Simulation summary

Compound & Symmetry & Case & Method & Result & experimental value \\
\hline
Ni3Zr & Pmmn & - & r2SCAN & mean atomic volume 12.9 Å^3/atom & Ni3Zr (P63/mmc): volume = 13.27 Å³/atom (diffraction) \\
SrCaRe2O6 & Pmc21 & - & HSE06 & ΔHf -2.14 eV atom⁻¹ & - \\
CaSiO3 & C2/c & - & r2SCAN & ΔHf -3.23 eV atom⁻¹ & CaSiO3 (wollastonite, P-1): formation enthalpy = -1567.3 kJ/mol, or -3.2488 eV/atom (298 K) \\
Cr2P & Pnnm & (110) face & r2SCAN & surface energy per unit area 1.61 J/m2 & - \\
MoAu5P4 & P-1 & - & r2SCAN+rVV10 & mean atomic volume 17.4 Å^3/atom & - \\
ScCsO2 & I-42d & - & diffusion Monte Carlo on cohesion (with LDA's fixed nodes) & DMC atomization energy per atom 5.43 eV atom⁻¹ & - \\
Fe3Ni17Ge4 & P-62m & (10-10) surface & r2SCAN & surface energy per unit area 2.00 J/m2 & - \\
CoSe2 & Pbca & (001) face & r2SCAN & work function φ 4.76 eV & - \\
Mn8V7Ge & Pm-3m & - & r2SCAN & highest magnetic moment on any atom 2.87 μB; spontaneous magnetization 0.29 T; modulus of the electron spin polarization P(EF) 53 % & - \\
Cr2Rb2Te2S & P2/m & - & r2SCAN+rVV10 & ΔHf -0.83 eV atom⁻¹ & - \\
FeNiHTeO6 & P1 & - & r2SCAN+U & mean atomic volume 10.1 Å^3/atom & - \\
Cs2NaH & R-3m & - & r2SCAN+rVV10 & magnetic moment 0.11 Bohr magnetons per atom & - \\